DFT results

MgZnS2 (Pnma), (010) surface, 9.1 Å film
functional: HISS
theoretical lowest direct band-gap energy E_dir: 3.893 eV

wurtzite-derived ZnTiN2(010) slab, 6.5 Å film
functional: HSE06 hybrid DFT
theoretical lowest direct band-gap energy E_dir: 3.256 eV

RbLaS2 (R-3m), (11-20) surface, 4.3 Å film
functional: DFT (PBEsol)
theoretical lowest direct band-gap energy E_dir: 2.886 eV

InGaP2 (Pmc21)
functional: GW (G₀W₀@r²SCAN)
theoretical lowest direct band-gap energy E_dir: 1.910 eV
measured: InGaP2 (alloy, F-43m): band gap = 1.9 eV (295 K)

orthorhombic Ba2 Bi2 Cd1(100) slab (Cmc2_1, no. 36), 5.0 Å film
functional: r²SCAN+rVV10
theoretical lowest direct band-gap energy E_dir: 1.098 eV

orthorhombic Cd1 Te1(010) slab (Pbca, no. 61), 18.4 Å film
functional: HISS+SOC
theoretical lowest direct band-gap energy E_dir: 2.047 eV
measured: bulk Cd1 Te1 (cubic, F-43m): band gap = 1.44 eV (direct)

CdHgZnS3 (P21), (100) surface, 12.0 Å film
functional: HSE06 hybrid DFT
theoretical lowest direct band-gap energy E_dir: 2.358 eV

trigonal Co1 Nb1 Te2 (P3m1, no. 156), two-dimensional crystal, 1 layer
functional: HSE03
theoretical lowest direct band-gap energy E_dir: 0.777 eV

trigonal ordered Cs1.5Rb0.5NaAs(11-20) slab (P3m1, no. 156), 5.4 Å film
functional: HSE06 hybrid DFT
theoretical lowest direct band-gap energy E_dir: 0.450 eV

trigonal Al2 O6 Pb1 Zr1(11-20) slab (P-3m1, no. 164), 5.2 Å film
functional: HSE06 hybrid DFT
theoretical lowest direct band-gap energy E_dir: 3.092 eV

trigonal Ga3 N2 P1(10-10) slab (P31m, no. 157), 5.1 Å film
functional: GAM
theoretical lowest direct band-gap energy E_dir: 1.085 eV

cubic Cs3 H6 Ir1(110) slab (Fm-3m, no. 225), 6.3 Å film
functional: r²SCAN+D3(BJ)+SOC
theoretical lowest direct band-gap energy E_dir: 1.641 eV

trigonal Ba1 Be1 H1 P1 (P3m1, no. 156)
functional: vdW-DF3-opt1
theoretical lowest direct band-gap energy E_dir: 2.106 eV

MgPbF6 (R-3), (11-20) surface, 10.6 Å film
functional: HSE12
theoretical lowest direct band-gap energy E_dir: 5.265 eV

monoclinic ordered Mg0.25Cd0.25Zn0.5Se(010) slab (Cm, no. 8), 6.2 Å film
functional: HISS
theoretical lowest direct band-gap energy E_dir: 3.269 eV

Mg2Cd3S4Te (R3m), (11-20) surface, 6.3 Å film
functional: HSE06 hybrid DFT
theoretical lowest direct band-gap energy E_dir: 2.688 eV